BiOF (#166) by PBE -> average volume per atom 16 Å3/atom [experiment: BiOF (P4/nmm): volume 14.57 Å³/atom (diffraction)]